1. intermetallic Co4PtAl5 (space group P4/mmm), -0.8% biaxial strain in the (001) plane: SevenNet-l3i5 (machine-learned potential) cell volume per atom 12 Å3/atom
2. intermetallic CoAg4Cu3 (space group P3m1), +0.75% biaxial strain in the (10-10) plane: PBEsol cell volume per atom 14 Å3/atom
3. CoPt2Cu3 (space group Pmmm), +1.5% biaxial strain in the (001) plane: LDA cell volume per atom 12 Å3/atom
4. intermetallic Au5Ni4 (space group C2/m), no spin: PBEsol cell volume per atom 14 Å3/atom
5. SrTe3 (space group P-421m), at 2 GPa: PBEsol cell volume per atom 30 Å3/atom
6. beryllium copper lead selenide BeCu2PbSe4 (space group Ama2): MACE-MPA-0 (machine-learned potential) cell volume per atom 23 Å3/atom
7. TaVSi6C8 (space group Pm), +1.5% uniaxial strain along [100]: r2SCAN cell volume per atom 11 Å3/atom
8. FePd9Zn2 (space group P4/mmm): PET-OMat-S (machine-learned potential) cell volume per atom 15 Å3/atom
9. In6PAs2Sb3 (space group Cm): PBEsol cell volume per atom 31 Å3/atom
10. intermetallic ZrPdGa (space group P63/mmc): optB88-vdW cell volume per atom 17 Å3/atom
11. TiMoTaC3 (space group P3m1), -2% uniaxial strain along [0001]: r2SCAN cell volume per atom 10 Å3/atom
12. intermetallic PtCu (space group Pmmn): PBEsol cell volume per atom 14 Å3/atom
13. Al2OTeCl2 (space group Pmmn), at 1 GPa: rVV10 cell volume per atom 20 Å3/atom
14. Pt2CoPdNi4Si4 (space group Amm2), +1% biaxial strain in the (001) plane: HSE06 cell volume per atom 12 Å3/atom
15. Ca3Ga3Si2TaO14 (space group P321): MACE-MPA-0 (machine-learned potential) cell volume per atom 13 Å3/atom; vs observed: volume = 12.34 Å³/atom (293 K, diffraction)
16. C7H12Cl6N6O6 (space group C2), at 1 GPa: r2SCAN+D3(BJ) cell volume per atom 11 Å3/atom; vs observed: C7H12Cl6N6O6 (C2) at ambient pressure: volume = 12.30 Å³/atom (295 K, diffraction)
17. intermetallic VCr2CoRh4 (space group I4/mmm), at 3 GPa: SevenNet-0 (machine-learned potential) cell volume per atom 13 Å3/atom
18. Ni2SSe (space group P-4m2): PET-OMat-S (machine-learned potential) cell volume per atom 17 Å3/atom
19. strontium ruthenium bismuth oxide Sr2RuBiO6 (space group Fm-3m): HSE06 cell volume per atom 15 Å3/atom
20. magnesium hafnium niobium carbide MgHfNbC (space group P2/m): OFR2 cell volume per atom 17 Å3/atom
21. Ba2CuAsBi (space group Cmc21): MACE-MPA-0 (machine-learned potential) cell volume per atom 35 Å3/atom
22. intermetallic MgTaNi2 (space group P4/mmm): SevenNet-l3i5 (machine-learned potential) cell volume per atom 15 Å3/atom
23. COS (space group R3m), at 2 GPa: r2SCAN+D3(BJ) cell volume per atom 18 Å3/atom
24. intermetallic AgCu7 (space group P-6m2), at 6 GPa: PET-OMat-S (machine-learned potential) cell volume per atom 13 Å3/atom